r2SCAN+D3(BJ)-ATM gives zinc oxide (-1% axial strain in the [1-100] direction) an orientationally averaged effective hole mass (harmonic average) of 0.571 m0, an E(ε) − E(0) of 0.452 meV atom⁻¹ and a longitudinal stress in uniaxial tension (+) or compression (−) of -1.184 GPa. Experimentally, unstrained ZnO (wurtzite, P63mc) has a hole mass of 0.59 m_e (single value).
PET-OMat-S (machine-learned potential) gives Ag3Cu3Sn2 [Pm] (remark: without LO-TO splitting) a highest Γ-point phonon frequency of 175 1/cm.
DFT (LDA) gives BaSnO2S [P4/mmm] (at 3 GPa) an atomic volume of 17.1 Å3/atom.
MACE-MPA-0+D3(BJ) (machine-learned potential) predicts that Ga2TeSe [P-6m2] (at 2 GPa) has an atomic volume of 25.7 Å3/atom.
rSCAN gives CuAu-I Ga0.5Al0.5As ((001) biaxial strain, ε = -0.5%) a computed minimum vertical band gap of 1.528 eV.
DFT-PBE gives Cs2PbO3 [Cmc21] (+1% axial strain in the [001] direction) a computed minimum vertical band gap of 1.454 eV.
DFT (LDA) predicts that Cs2Sc2SO3 [R-3m] (remark: doubtful) has an orientationally averaged effective hole mass (harmonic average) of 1.797 m0.
DFT-PBE predicts that tetragonal barium peroxide ((100) biaxial strain, ε = +0.8%) has an atomic volume of 17.8 Å3/atom. Measurements on unstrained BaO2 (I4/mmm) find a volume of 16.33 Å³/atom (diffraction).
DFT-PBE gives NbSiC2 [P3m1] an atomic volume of 12.4 Å3/atom.
DFT (LDA) gives a two-dimensional structure of tin diselenide a lowest optical-branch frequency at the BZ center (negative for an imaginary mode) of 113.8 1/cm.
DFT-PBE gives CrHI [P63/mmc] a formation energy per atom of 0.04 eV per atom.
DFT-PBEsol gives CuZnO2 [P-4m2] a net spin moment of 0.19 μB/atom.
HSE06@PBE gives LiSAF [P312] a computed minimum vertical band gap of 9.816 eV. Measurements on LiSrAlF6 (P-31c) find an optical gap of 10.4 eV (optical absorption edge).
DFT-PBEsol predicts that TaCoAl2 [Fmmm] (+0.8% axial strain in the [010] direction) has a net spin moment of 0.00 μB/atom.
PET-MAD-S 1.6 (machine-learned potential) predicts that Ag4Bi [Ccce] (external pressure of 1.5 GPa) has an atomic volume of 21.0 Å3/atom.
DFT-PBE gives K2ReCl3Br3 [R3m] (remark: without LO-TO splitting) a highest Γ-point phonon frequency of 312 1/cm.